DFT results

Formula	Symmetry	measured	Method	Average volume per atom [Å^3/atom]
Sr2MnTiO6	Fm-3m	-	r2SCAN+U	11.4
intermetallic Ta8MoGa2Sn	P-3m1, #164	-	r²SCAN	17.4
gadolinium sesquioxide	Pnma, #62	Gd2O3 (Ia-3): volume = 15.70 Å³/atom (diffraction)	r²SCAN	13.5
PbPtO2 (lead platinum oxide)	Imma, #74	-	r²SCAN	15.4
intermetallic AgCd3	P6_3/mmc, #194	-	r²SCAN	19.8
K5Co8S10 (potassium cobalt sulfide)	P1, #1	-	r²SCAN	21.0
Mg2As2Te2S3	P-3m1, #164	-	r2SCAN+rVV10	22.2
Rb4LiSn8TeI3Cl16	P1, #1	-	HSEsol	33.2
zirconium orthogermanate	I4_1/a, #88	volume = 10.41 Å³/atom (diffraction)	r²SCAN	10.5
Rb2K3TlCd2Ga2Se8	P2_1, #4	-	r²SCAN	31.5
C10H17	P-1	-	HSE06+D3	7.8
Cu3In2AlO6 (copper indium aluminum oxide)	C2/m, #12	-	r²SCAN	12.3
La4Nb4W5O27 (lanthanum niobium tungsten oxide)	P4/mmm, #123	-	r²SCAN	13.7
NiPd2O3 (nickel palladium oxide)	Cccm, #66	-	r2SCAN+U	12.0
PbTi3O7	R-3m	-	HSE	11.3
CoNi4Zn2Si8 (cobalt nickel zinc silicide)	C2/m, #12	-	r²SCAN	13.1
GaAl3As4	P-4m2	-	r²SCAN	22.9
hexagonal dipalladium silicide	-	volume = 13.94 Å³/atom (diffraction)	r²SCAN	14.1
Li3B2 (lithium boride)	R-3m, #166	-	r2SCAN+rVV10	13.3
YTaB4 (yttrium tantalum boride)	Pbam, #55	-	r²SCAN	10.9
HgAsP	I2_12_12_1, #24	-	r2SCAN+rVV10	23.6
Mg2Hf2OHF13	P1, #1	-	r2SCAN+rVV10	13.3
ScHf2Ir2PtSnBiTe	Cm	-	r²SCAN	21.5
Ca6N2Te3	R-3c, #167	-	r2SCAN+rVV10	24.6
CoPd2Cu	P-6m2	-	r²SCAN	13.3
HfTa4WN6 (hafnium tantalum tungsten nitride)	P3, #143	-	r²SCAN	11.4
Cu3TeSe2	Imm2, #44	-	GGA-PBEsol	19.9
Na2AlNbO5 (sodium aluminum niobium oxide)	Ima2, #46	-	r²SCAN	12.1
intermetallic TiAg2	P-3m1, #164	-	optB86b-vdW	16.9
Ti2O3F2	C2/c	-	PBE0	11.1
SmWO3N	P-1, #2	-	r²SCAN	13.2
TlCuO2 (thallium copper oxide)	R-3m, #166	-	r2SCAN+U	15.2